Simulation summary

| Formula | Space group | System | Theory | Atomic volume [Å³ per atom] | measured |
|---|---|---|---|---|---|
| Cu3Au-type Pt3Sn | - | -2% isotropic strain within the (001) plane | PET-OMat-S (machine-learned potential) | 16.4 | unstrained Pt3Sn (Pm-3m): volume = 16.00 Å³/atom (diffraction) |
| BaSr3Ni4Si4 | I4mm, no. 107 | P = 2 GPa | HSEsol+SOC | 22.1 | - |
| Hf2Se4I3Br | P1, no. 1 | - | r²SCAN+D3(BJ) | 31.2 | - |
| GaIBr | C2/m, no. 12 | - | r²SCAN+D3(BJ) | 37.6 | - |